First-principles data

- FeNiSe2 (space group P-3m1, #164): PBEsol bulk modulus B0 148 GPa
- HfZrSnGeO8 (space group Pm): SevenNet-l3i5 (machine-learned potential) bulk modulus B0 196 GPa
- CaPb3I8 (space group P-3m1, #164): PBE+D3(BJ) bulk modulus B0 14 GPa
- InAlPSb (space group P3m1, #156): PET-OMAD-S (machine-learned potential) bulk modulus B0 56 GPa
- NiIr2Si6 (space group Immm): PBE bulk modulus B0 172 GPa
- rocksalt zirconium mononitride: r2SCAN bulk modulus B0 265 GPa; vs measured: bulk modulus = 216 GPa (single crystal, from measured single-crystal elastic constants)
- cubic cesium lead trifluoride (space group Pm-3m, #221): PBE bulk modulus B0 39 GPa
- CoAg (space group P6_3/mmc, #194): PBEsol bulk modulus B0 157 GPa
- YInP2 (space group R-3m, #166): PET-OMat-S (machine-learned potential) bulk modulus B0 77 GPa
- HgTeWO6 (space group P-42_1m, #113): PET-OMAD-S (machine-learned potential) bulk modulus B0 57 GPa
- In3GaSe4 (space group Pm, #6): PET-OMat-S+D3(BJ) (machine-learned potential) bulk modulus B0 28 GPa
- AgAu (space group P4/mmm, #123): PBE bulk modulus B0 110 GPa
- Y2Sc3InN6 (space group Pm, #6): PET-MAD-S 1.6 (machine-learned potential) bulk modulus B0 143 GPa
- ZnCuRh4O8 (space group F-43m): MACE-MPA-0 (machine-learned potential) bulk modulus B0 158 GPa
- Ca3LaSn2 (space group P-3m1, #164): PET-MAD-S 1.6 (machine-learned potential) bulk modulus B0 42 GPa
- Li2HgI4 (space group P-42m, #111): PET-OMat-S (machine-learned potential) bulk modulus B0 11 GPa